Calculated properties

* Li4CuFeO4 (P2/m): MACE-MPA-0 (machine-learned potential) (remark: without LO-TO splitting) highest phonon wavenumber at q = 0 (without LO–TO splitting) 537 cm-1
* VSSe (P-6m2), AFM stacking of FM (0001) layers: vdW-DF-cx mean atomic volume 18 Å³/atom
* ZrTe2 (P-3m1): optB88-vdW ΔHf -1.0 eV atom⁻¹ [measured: formation enthalpy = -294.1 kJ/mol, or -1.016 eV/atom (powder, 298.15 K, fluorine combustion calorimetry)]
* PbCaTi2O6 (P4/mmm): optB86b-vdW (remark: doubtful) mh* (harmonic average over directions) 1.423 m₀
* Sc2O3 (P-3m1): LDA mean atomic volume 11 Å³/atom [measured: Sc2O3 (Ia-3): volume = 11.92 Å³/atom (diffraction)]
* ordered Hf0.5Ti0.5O2 (Pmmn), at 2 gigapascals: SevenNet-0 (machine-learned potential) mean atomic volume 11 Å³/atom
* Y6InGaC2 (Fm-3m): PBEsol Hill shear modulus 67.17 GPa, Young's modulus (Voigt–Reuss–Hill average) 158.9 GPa, C11 183.7 GPa, C12 33.50 GPa, C44 62.36 GPa, ν (Hill average) 0.183
* FeCo2NiSi8 (P4/mmm), at 4 GPa: LDA theoretical bandgap energy 0.0 eV
* ordered InTe0.5S0.5 (Fmmm), (010) in-plane biaxial strain of +1%: SevenNet-l3i5 (machine-learned potential) mean atomic volume 31 Å³/atom
* MgZn4O5 (R3m): PBE mean atomic volume 12 Å³/atom
* MgCo2O3 (Imm2): rigid-ion Morse (force field) (remark: not the ground state; without LO-TO splitting) highest phonon wavenumber at q = 0 (without LO–TO splitting) 537 cm-1
* MnFe2Ni3 (P4/mmm), (001) in-plane biaxial strain of -0.5%: PBEsol lattice constant a 2.440 Å, c lattice constant 10.75 Å, calculated density 8.892 g/cm3, ⟨dNN⟩ 2.440 Å, smallest first-neighbour distance of iron 2.440 Å, d_max from Fe to its first coordination shell 2.507 Å